Calculated properties

Co2HfSi2 (I4/mmm) was studied in GGA-PBEsol, where its volume per atom equals 12.9 Å3/atom.

Within GGA-PBEsol, In2Ga3AlP6 (Cm) is found to have a volume per atom of 21.8 Å3/atom.

HfW2Ta3N6 (Pmm2) was studied in GGA-PBE, where its volume per atom equals 10.8 Å3/atom.

As measured, GeO2 (P42/mnm) has a volume of 9.21 Å³/atom (diffraction). Within GGA-PBEsol, rutile GeO2 (P42/mnm) is found to have a volume per atom of 9.4 Å3/atom.

In the lab, Y (P63/mmc) at ambient pressure shows a volume of 33.79 Å³/atom (diffraction). hcp Y (P63/mmc) (at 8 GPa) was studied in MEAM (force field), where its volume per atom equals 28.9 Å3/atom.

Within GGA-PBEsol, elpasolite Rb2NaAlF6 (Fm-3m) is found to have a volume per atom of 14.4 Å3/atom.

Within GGA-PBE, CdMgSTe (R3m) (+3% biaxial strain in the (10-10) plane) is found to have a volume per atom of 30.4 Å3/atom.

SiGe (Pmma) (-2% biaxial strain in the (100) plane) was studied in GFN1-xTB (tight binding), where its volume per atom equals 22.5 Å3/atom.

When CoSi2 (Fm-3m) is measured, the volume is 12.87 Å³/atom (diffraction). Within r²SCAN, fluorite-type CoSi2 is found to have a volume per atom of 12.6 Å3/atom.

Al2SeS (P-3m1) was studied in revPBE+D3(BJ), where its volume per atom equals 22.4 Å3/atom.

Within MACE-MPA-0 (machine-learned potential), GeHf2N4 (Pm) is found to have a volume per atom of 15.0 Å3/atom.

In experiments on unstrained ThSb2 (P4/nmm), the volume is 28.97 Å³/atom (diffraction). ThSb2 (P4/nmm) (-0.75% biaxial strain in the (110) plane) was studied in r²SCAN, where its volume per atom equals 29.5 Å3/atom.

Within DFT-LDA, chalcopyrite MgSiAs2 is found to have a volume per atom of 22.9 Å3/atom.

Within PET-OMat-S (machine-learned potential), Ni6SbSe2 (I4mm) is found to have a volume per atom of 14.2 Å3/atom.

Within GGA-PBEsol, cubic perovskite CsCdF3 (Pm-3m) is found to have a volume per atom of 17.8 Å3/atom.

Within GGA-PBEsol, Pd3Ag (I4/mmm) is found to have a volume per atom of 15.0 Å3/atom.

As measured, unstrained BaTiO3 (Amm2) has a volume of 12.87 Å³/atom (diffraction). BaTiO3 (Amm2) (+2% uniaxial strain along [010]) was studied in SevenNet-0 (machine-learned potential), where its volume per atom equals 13.9 Å3/atom.

Within SevenNet-l3i5 (machine-learned potential), Ni4AuAgSn4 (Pm) is found to have a volume per atom of 17.4 Å3/atom.

In the lab, unstrained SiO2 (P3221) shows a volume of 12.54 Å³/atom (diffraction). Within non-SCC DFTB (tight binding), SiO2 (I4/mmm) (-3% uniaxial strain along [100]) is found to have a volume per atom of 16.4 Å3/atom.

Experiment gives Zn3MoN4 (Pmn21) a volume of 12.33 Å³/atom (295 K, diffraction). Within WC, Zn3MoN4 (P21) is found to have a volume per atom of 12.4 Å3/atom.

Within PET-OMat-S (machine-learned potential), W3MoGeSi7 (Amm2) is found to have a volume per atom of 13.9 Å3/atom.

Within GGA-PBEsol, Zr3TiO8 (P-4m2) is found to have a volume per atom of 10.7 Å3/atom.

Within GGA-PBEsol, InAlAsSb (P3m1) (+0.75% biaxial strain in the (10-10) plane) is found to have a volume per atom of 28.9 Å3/atom.

Within PET-OMat-S (machine-learned potential), Fe3CoPt3Ni5 (Pmmm) is found to have a volume per atom of 12.1 Å3/atom.

In the lab, HfCo2 (Fd-3m) shows a volume of 13.68 Å³/atom (diffraction). Within GGA-PBEsol, HfCo2 (Fd-3m) is found to have a volume per atom of 13.0 Å3/atom.

Within GGA-PBEsol, Ta3WC2N2 (Cm) (+2.4% biaxial strain in the (100) plane) is found to have a volume per atom of 11.1 Å3/atom.

LiCuO2 (C2/m) (at 10 GPa) was studied in PET-OMAD-S+D3(BJ) (machine-learned potential), where its volume per atom equals 8.0 Å3/atom.

MnCoNi2 (Pmmm) (-2% uniaxial strain along [100]) was studied in GGA-PBEsol, where its volume per atom equals 10.5 Å3/atom.

Y2PtZn (P4/mmm) (+0.5% biaxial strain in the (001) plane) was studied in r²SCAN, where its volume per atom equals 22.0 Å3/atom.

Within MACE-MPA-0 (machine-learned potential), Sn3N2P2 (Pm) is found to have a volume per atom of 20.6 Å3/atom.

Within GGA-PBE, InAlNSb (P3m1) is found to have a volume per atom of 22.2 Å3/atom.

Within r²SCAN, VTi3Si2Ge2 (Pm) (+2.4% biaxial strain in the (010) plane) is found to have a volume per atom of 15.4 Å3/atom.